Calculated properties

When ZrNbN2 (Pmmn) is calculated with LDA, the mean atomic volume is 11 Å3/atom.

We ran HSE06 on α-germanium monosulfide and found that its calculated direct band gap is 1.776 eV. As measured, it has a smallest direct gap of 1.7 eV (single crystal, 20 K, photoreflectance).

We ran LDA on gallium(III) sulfide (Imm2, No. 44) and found that its calculated band gap is 1.3 eV. As measured, Ga2S3 (Cc) has a band gap of 3.2 eV.

We ran AM05 on Pt6AuSb (Fm-3m, No. 225) (remark: doubtful: it includes the strain energy of another functional's geometry) and found that its formation enthalpy is -0.1 eV atom⁻¹.

When L21 NbRu2Al (ε_biax = +1.5% in the (001) plane, all other strains zero) is calculated with r²SCAN, the lowest q = 0 optical phonon frequency ν_opt (minus sign if imaginary) is 189.2 1/cm.

When Nb8Ni3Ru (C2/m, No. 12) ((001) in-plane biaxial strain of -1%) is calculated with HSE06, the mean atomic volume is 15 Å3/atom.

We ran PET-OMat-S (machine-learned potential) on ZrTa2Rh9 (P-3m1, No. 164) and found that its vt (polycrystal) is 3.289 km s⁻¹ and its Debye temperature from elastic wave velocities is 441.8 K.

We ran r²SCAN on WNi3 (I4/mmm, No. 139) (at 5 GPa) and found that its a-axis lattice constant is 3.530 Å, its unit-cell edge length c is 7.311 Å, its volumetric mass density is 13.12 g/cc, its mean nearest-neighbour distance is 2.496 Å and its mean bond length between the Ni site and its 12 nearest neighbours is 2.526 Å.

When Ga3AlAs3Sb (Amm2, No. 38) is calculated with PBEsol, the lowest q = 0 optical phonon frequency ν_opt (minus sign if imaginary) is 44.63 1/cm.

We ran PBEsol on SnSi5 (Imm2, No. 44) and found that its bulk modulus is 82 GPa.

We ran PBEsol on CsC2O2 (C2/m) (-2.4% uniaxial strain along [010]) and found that its total (electronic + ionic) dielectric constant is 6.

When CaHfN2 (R-3m, No. 166) is calculated with HSE06, the calculated band gap is 1.5 eV.

When cobalt monoboride (Cmcm, No. 63) (+1.12% [010]/[100] shear strain) is calculated with MACE-MPA-0 (machine-learned potential), the strain-induced change in total energy is 0.488 meV/atom and the shear stress is 1.784 GPa.

When MgVI4 (R-3m) is calculated with SCAN+rVV10 (remark: doubtful), the CBM effective mass is 1.51 m_0.

We ran HISS on TiCu2 (P4/nmm) and found that its density of states within about 0.2 eV of the Fermi energy is 0.427 states/eV per atom.

When MgCo3Al2 (P4/mmm, No. 123) is calculated with SCAN, the mean atomic volume is 12 Å3/atom.

When GaAl4N5 (Imm2, No. 44) is calculated with r²SCAN (remark: without LO-TO splitting), the ω_max(Γ) is 803 1/cm.

When BaPdCdGa (R3m) (-2% uniaxial strain along [0001]) is calculated with PET-OMAD-S (machine-learned potential), the lowest q = 0 optical phonon frequency ν_opt (minus sign if imaginary) is 63.95 1/cm.

When Ba2SrLa4O9 (R3, No. 146) is calculated with r²SCAN, the volumetric mass density is 5.708 g/cc, the mean nearest-neighbour distance is 2.386 Å, the a-axis lattice constant is 6.306 Å, the unit-cell edge length c is 26.91 Å, the average distance d_avg from Ba to the 3 nearest atoms is 2.624 Å and the average distance d_avg from Sr to the 3 nearest atoms is 2.519 Å.

When wurtzite zinc sulfide (P63mc, No. 186) (+0.75% [0001]/[1-100] shear strain) is calculated with r²SCAN, the total (electronic + ionic) dielectric constant is 8. Experiment gives unstrained ZnS (F-43m) a static permittivity of 8.9 (300 K, oscillator fit to infrared reflectivity).

When strontium thioaluminate (I422, No. 97) ((110) in-plane biaxial strain of +1.6%) is calculated with PBEsol+D3(BJ), the lowest q = 0 optical phonon frequency ν_opt (minus sign if imaginary) is 56.64 1/cm.

We ran optB88-vdW on SrAuAs (P63/mmc, No. 194) and found that its lowest q = 0 optical phonon frequency ν_opt (minus sign if imaginary) is 49.51 1/cm.

We ran RPA@r2SCAN on CaAgAsO4 (Cmcm, No. 63) and found that its formation enthalpy is -1.9 eV atom⁻¹.

We ran r2SCAN+D4 on Al4Sb3As (P21) and found that its mean atomic volume is 25 Å3/atom.